{"compound": "CrFe2Si", "space_group": "Fm-3m", "method": "DFT-PBE", "theoretical band gap [eV]": 0.00}
{"compound": "SnSi2Ge3", "space_group": "#119", "method": "PET-OMat-S (machine-learned potential)", "volume [Å³ per atom]": 24.4}
{"compound": "SrCaZr2O6", "space_group": "Imm2", "method": "SevenNet-0+D3(BJ) (machine-learned potential)", "remark": "without LO-TO splitting", "highest zone-center phonon frequency [cm⁻¹]": 769}
{"compound": "CaBSiN", "space_group": "P4/nmm", "method": "DFT-PBEsol", "density of states within about 0.2 eV of the Fermi level [states/eV per atom]": 0.191}
{"compound": "SnSiGe2", "space_group": "#115", "system": "under uniaxial strain of +3.6% in the [001] direction", "method": "DFT-PBEsol", "theoretical band gap [eV]": 0.00}
{"compound": "rock-salt germanium selenide", "space_group": "#225", "method": "DFT-PBE", "volume [Å³ per atom]": 22.6, "experiment": "GeSe (Pnma): volume = 22.57 Å³/atom (diffraction)"}
{"compound": "Rb2AgInCl6 double perovskite", "space_group": "Fm-3m", "method": "DFT-PBEsol", "remark": "doubtful", "mean electronic relative permittivity": 3.848, "long-wavelength refractive index (mean over directions)": 1.962}
{"compound": "Mg2CdZnO4", "space_group": "#123", "system": "at 12 GPa", "method": "DFT-PBEsol", "remark": "doubtful: the gap is so narrow that the bands may be inverted", "mean electron effective mass [electron masses]": 0.23}
{"compound": "HfVN2F2", "space_group": "#6", "method": "HSE03", "net magnetic moment [μB per atom]": 0.17}
{"compound": "NiIn2SnO6", "space_group": "#187", "system": "+3.6% isotropic strain within the (0001) plane", "method": "LDA+U", "density of states within about 0.2 eV of the Fermi level [states/eV per atom]": 0.126}
{"compound": "Ta3TiC4", "space_group": "Pm-3m", "method": "DFT-PBEsol", "volume [Å³ per atom]": 10.7}
{"compound": "Fe4C", "space_group": "#221", "system": "ferromagnetic (111) sheets with alternating magnetization", "method": "DFT (LDA)", "remark": "doubtful", "density of states within about 0.4 eV of the Fermi level [states/eV per atom]": 1.380}